Simulation summary

formula & symmetry & method & result & experiment \\
\hline
GaAlSb$_2$ & R3m, rhombohedral & DFT (r2SCAN) & mass per unit volume 4.84 g/cm^3; formation energy with respect to competing phases 2 meV/atom; E$_{coh}$ per atom 3.13 eV atom⁻¹ & - \\
SrMg$_2$Pd & Cmcm, orthorhombic & optB86b-vdW & mass per unit volume 4.06 g/cm^3; formation energy with respect to competing phases -15 meV/atom; total DOS at the Fermi energy 0.58 per eV per atom & - \\
Fe$_3$Co$_2$ & I4/mmm, tetragonal & DFT (r2SCAN) & mass per unit volume 8.24 g/cm^3; formation energy with respect to competing phases 3 meV/atom; E$_{coh}$ per atom 4.88 eV atom⁻¹; total DOS at the Fermi energy 0.34 per eV per atom & - \\
hexagonal GaS & - & r2SCAN+rVV10 & mass per unit volume 3.92 g/cm^3; formation energy with respect to competing phases -92 meV/atom; E$_{coh}$ per atom 3.81 eV atom⁻¹ & density = 3.8 g/cm³ (hexagonal, 298 K) \\
Sr$_2$GaSbO$_6$ & R$\bar{3}$, rhombohedral & r2SCAN+rVV10 & mass per unit volume 6.35 g/cm^3; formation energy with respect to competing phases -37 meV/atom; E$_{coh}$ per atom 5.23 eV atom⁻¹ & Sr2GaSbO6 (tetragonal, I4/m): density = 6.22 g/cm³ \\
BeSnAsP & Cc, monoclinic & r2SCAN+rVV10 & mass per unit volume 4.66 g/cm^3; formation energy with respect to competing phases 2 meV/atom; E$_{coh}$ per atom 3.77 eV atom⁻¹ & - \\
Be$_3$N$_2$ & P6$_3$/mmc, hexagonal & rev-vdW-DF2 & mass per unit volume 2.67 g/cm^3; formation energy with respect to competing phases 30 meV/atom & density = 2.71 g/cm³ (β, hexagonal, theoretical density) \\
Zn$_3$Mn$_9$O$_{16}$ & P$\bar{4}$m2, tetragonal & r2SCAN+rVV10 & mass per unit volume 5.23 g/cm^3; formation energy with respect to competing phases 1 meV/atom; E$_{coh}$ per atom 4.98 eV atom⁻¹ & - \\
Gd2S3-type Sc2O3 & Pnma & DFT (r2SCAN) & mass per unit volume 4.43 g/cm^3; E$_{coh}$ per atom 7.01 eV atom⁻¹ & Sc2O3 (D5_3, Ia-3): density = 3.89 g/cm³; Sc2O3 (Ia-3): cohesive energy = 7.03 eV per atom (with the zero-point motion left in, extrapolated to 0 K, from enthalpies of formation and atomisation) \\
ZnSiAs2 & P-4m2 & r2SCAN+rVV10 & mass per unit volume 4.76 g/cm^3; formation energy with respect to competing phases 45 meV/atom; E$_{coh}$ per atom 3.38 eV atom⁻¹ & ZnSiAs2 (chalcopyrite, I-42d): density = 4.7 g/cm³ \\
LaTe$_3$ & Cmcm, orthorhombic & r2SCAN+D4 & mass per unit volume 6.64 g/cm^3; formation energy with respect to competing phases -12 meV/atom; total DOS at the Fermi energy 0.20 per eV per atom & density = 6.88 g/cm³ (orthorhombic (pseudotetragonal)) \\
YMoN3 & C2/c & DFT (r2SCAN) & mass per unit volume 5.06 g/cm^3; formation energy with respect to competing phases -63 meV/atom; E$_{coh}$ per atom 5.93 eV atom⁻¹ & - \\
K$_3$Tl$_4$Te$_4$ & Immm, orthorhombic & DFT-PBEsol & mass per unit volume 6.07 g/cm^3; formation energy with respect to competing phases 11 meV/atom; total DOS at the Fermi energy 0.19 per eV per atom & - \\
Ba$_3$MoO$_6$ & Fm$\bar{3}$m, cubic & DFT (r2SCAN) & mass per unit volume 5.81 g/cm^3; formation energy with respect to competing phases 103 meV/atom; E$_{coh}$ per atom 5.59 eV atom⁻¹ & - \\
RbAg2AsS4 & I222 & r2SCAN+rVV10 & mass per unit volume 4.36 g/cm^3; formation energy with respect to competing phases -6 meV/atom; E$_{coh}$ per atom 3.28 eV atom⁻¹ & - \\
InSiTe$_3$ & P$\bar{3}$1m, trigonal & vdW-DF-cx & mass per unit volume 5.75 g/cm^3; formation energy with respect to competing phases -55 meV/atom & - \\
ZrPt & Cmcm, orthorhombic & DFT (r2SCAN) & mass per unit volume 12.42 g/cm^3; formation energy with respect to competing phases -136 meV/atom; E$_{coh}$ per atom 6.89 eV atom⁻¹; total DOS at the Fermi energy 0.38 per eV per atom & - \\
MgHgF4 & P21/c & DFT (r2SCAN) & mass per unit volume 6.65 g/cm^3; formation energy with respect to competing phases 36 meV/atom; E$_{coh}$ per atom 3.64 eV atom⁻¹ & - \\
TmCuTe$_2$ & R$\bar{3}$m, rhombohedral & DFT (r2SCAN) & mass per unit volume 5.85 g/cm^3; formation energy with respect to competing phases 186 meV/atom & - \\
BiTiNbO$_6$ & P1, triclinic & DFT (r2SCAN) & mass per unit volume 6.12 g/cm^3; formation energy with respect to competing phases 10 meV/atom; E$_{coh}$ per atom 6.02 eV atom⁻¹ & - \\
Cu$_5$GaP & P4/mmm, tetragonal & DFT (r2SCAN) & mass per unit volume 7.80 g/cm^3; formation energy with respect to competing phases 72 meV/atom; E$_{coh}$ per atom 3.75 eV atom⁻¹; total DOS at the Fermi energy 0.29 per eV per atom & - \\
Mg2InN & P63/mmc & DFT (r2SCAN) & mass per unit volume 4.35 g/cm^3; formation energy with respect to competing phases 55 meV/atom; E$_{coh}$ per atom 3.22 eV atom⁻¹; total DOS at the Fermi energy 0.26 per eV per atom & - \\
FeGe3 & P-1 & DFT (r2SCAN) & mass per unit volume 7.17 g/cm^3; formation energy with respect to competing phases 277 meV/atom; E$_{coh}$ per atom 3.82 eV atom⁻¹; total DOS at the Fermi energy 0.24 per eV per atom & - \\
Li$_5$TaO$_5$ & C2/m, monoclinic & r2SCAN+rVV10 & mass per unit volume 4.64 g/cm^3; formation energy with respect to competing phases 7 meV/atom; E$_{coh}$ per atom 5.32 eV atom⁻¹ & - \\